Calculated properties

GGA-PBEsol gives SnNi₃ (P6₃/mmc, no. 194) a lattice constant a of 5.2311 Å and a lattice constant c of 4.1927 Å. As measured, it has a = 5.295, c = 4.247 Å (diffraction).

RPBE//rev-vdW-DF2 gives RhCl(CO)(ads) → RhCl(ads) + CO(ads) on Rh(111) (remark: an earlier saddle may be higher) an activation barrier from the adsorbed reactant of 0.63 eV.

r²SCAN predicts that an O atom (bonded to 1 In, 2 Ga and 1 Zn; 2.85 Å from the defect) at interstitial H (charge -1; as a hydroxyl; nearest metals Ga at 2.4 Å, Zn at 2.5 Å, Zn at 2.5 Å, In at 2.6 Å and Ga at 2.8 Å) in amorphous oxide with a metal composition of In:Ga:Zn = 1:2:1 (remark: such values missed their lab check; a learned potential made the glass; metals trap two of the electrons, and in HSE06 such forms are almost never as stable as charge +1; the sign means little, as η is near 1) has a quadrupole coupling C_Q of ¹⁷O of 3.66 MHz and a field-gradient asymmetry η of 0.92.

r2SCAN+rVV10 predicts that BuSH adsorbed on amorphous SiO2 with 2.1 OSiMe3 and 2.1 OH per nm² (associative (non-dissociative) adsorption at 0.69 nm⁻²) (remark: one small patch, and a learned potential made the glass; the surface is metastable, as it has a lower form) has a net Bader charge on the adsorbate of 0.03 e and a vacuum level shift on adsorption of -0.18 eV.

DD-PBE0 gives O at an interstitial site in amorphous In-Ga-Zn oxide (In:Ga:Zn = 5:1:3 at. ratio) (site-averaged value) (remark: a learned potential made the glass; not checked against measurements, and a related check on crystals missed) a transition level below conduction band (0/-2) of 1.05 eV and a transition level above valence band (0/-2) of 1.83 eV.

r²SCAN predicts that interstitial Co in wurtzite BeO (P63mc) has a Bader charge of the Co atom (defect charge +3) of 1.36 e, a Bader charge of the Co atom (defect charge +1) of 0.58 e, a Bader charge of the Co atom (defect charge 0) of -0.14 e, a Bader charge of the Co atom (defect charge -1) of -0.76 e, a Bader charge of the Co atom (defect charge -2) of -0.65 e and a Bader charge of the Co atom (defect charge -3) of -2.21 e.

r²SCAN predicts that B on Si's site next to Hf on Si's site in β-Si3N4 (P63/m) (charge 0, C1 but nearly Cs symmetry, local vibrational mode: the highest of 3, mostly of atoms other than the defect's B, in a phonon gap) (remark: its lab check passed, but had no case like this) has a harmonic wavenumber of 825 cm-1 and a harmonic wavenumber (¹⁵N in place of ¹⁴N at an N 1.70 Å from the defect's B) of 810 cm-1.

r2SCAN ΔSCF predicts that interstitial Au in α-Al2O3 (R-3c) (charge +1, atom: Al with 6 O at 1.80 to 1.94 Å and 2 Al at 2.31 to 2.32 Å, part of the defect) (remark: such values missed their lab check, which had only other elements) has a core-level Al 2p binding-energy shift (relative to the perfect crystal) of 0.70 eV, an initial-state part of the Al 2p shift (relative to the perfect crystal) of 0.87 eV and a final-state (screening) part of the Al 2p shift (relative to the perfect crystal) of -0.17 eV.

rev-vdW-DF2//r2SCAN+rVV10 predicts that the etch step (*Ge)(*GeH)(*Si)Si(OH) + HBr(g) → (*Ge)(*GeH)SiBr(OH) + *SiH (HBr breaking the Si-Si back bond) on Si₀.₅Ge₀.₅(100) with each Si–Ge dimer capped by OH at Si and H at Ge, alternating sides along the row (Si site with initial bond lengths Si–O 1.66 Å, Si–Si 2.36 Å, Si–Ge 2.40 and 2.47 Å, cleavage of the 2.36 Å bond, 1.22 nm² surface cell) (remark: r2SCAN+rVV10 missed its lab check on barriers; a lower path may exist; one random arrangement of the alloy; other bonds change too) has an activation barrier (from the adsorbed state) of 1.05 eV, a transition-state energy (relative to the separated reactants) of 0.60 eV and a reverse barrier of 1.25 eV.

optB86b-vdW on r2SCAN geometries predicts that silicon diffusion via vacancies in tantalum monocarbide (Fm-3m, no. 225) (substitutional on the C site, paired with V_C) (remark: not checked against measurements; activation energies built on it missed their lab check) has a migration barrier (in all three dimensions) of 3.30 eV and a top of the highest hop in which the guest moves (above the lowest guest-vacancy pair) of 3.30 eV.

HSE06 (relaxed in HSE06) + transition-state theory with r2SCAN prefactors predicts that V_O defect in amorphous In-Ga-Zn oxide, In/Ga/Zn = 1/1/2 (162-atom supercell, sample 4) (remark: a learned potential made the glass; not checked against measurements; corrected for the glass's own relaxation) has a log10 of the defect's diffusivity in cm²/s (charge +2, at 100 °C) of -15.4, a log10 of the defect's diffusivity in cm²/s (charge +2, at 200 °C) of -12.6, a log10 of the defect's diffusivity in cm²/s (charge +2, at 300 °C) of -10.9 and a log10 of the defect's diffusivity in cm²/s (charge +2, at 400 °C) of -9.6.

ωB97M-V//ωB97X-D3(BJ) predicts that gaseous Nb(OMe)3 (name: trimethoxoniobium) (remark: not checked against measurements) has a vertical ionization energy of 5.89 eV, an adiabatic ionization energy of 5.80 eV, an adiabatic electron affinity of 0.01 eV and an anion vertical detachment energy of 0.40 eV.

r²SCAN predicts that an In atom (bonded to 6 O; 3.97 Å from the defect) at an O vacancy holding one H (charge -1; as H on metal; the missing O was bonded to 2 In, 1 Ga and 1 Zn; nearest metals In at 1.5 Å, In at 1.8 Å, In at 2.6 Å, In at 2.8 Å and Ga at 3.4 Å) in amorphous In-Ga-Zn oxide (In:Ga:Zn = 2:3:1) (remark: not checked against measurements; a learned potential made the glass; metals trap two of the electrons, and in HSE06 such forms are almost never as stable as charge +1; without the cell's charged background, about 0.2 eV higher per unit of positive charge; with the core hole its sign may differ) has an initial-state In 1s binding-energy shift (relative to its element's mean in the defect-free film) of -0.15 eV and an initial-state In 1s binding-energy shift (relative to the same atom without the defect) of 0.02 eV.

PBEsol on rescaled r2SCAN geometries gives interstitial hydrogen diffusion in iridium monosilicide (Pnma, no. 62) (remark: not checked against measurements) a migration barrier for diffusion along [010] (without zero-point energy) of 0.44 eV and a migration barrier for diffusion along [010] (with zero-point energy from r2SCAN) of 0.49 eV.

HSE06 on r2SCAN geometries gives an O atom (bonded to 2 Ga and 1 Zn; 3.31 Å from the defect) at an O vacancy holding two H (charge 0; as two H on metals; the missing O was bonded to 3 Ga; nearest metals Ga at 1.9 Å, Ga at 2.0 Å, Ga at 2.4 Å, Ga at 3.3 Å and Ga at 3.4 Å) in amorphous ternary oxide containing gallium and zinc in a mole ratio of 2 to 1 (remark: such values missed their lab check; a learned potential made the glass; the sign means little, as η is near 1) a quadrupole coupling C_Q of ¹⁷O of 3.99 MHz.

ωB97M-V//ωB97X-D3(BJ) predicts that the gas-phase ion-pair formation e⁻ + SnCp → Sn⁺ + Cp⁻ + e⁻ (remark: not checked against measurements) has a thermochemical threshold energy at 0 K of 7.58 eV.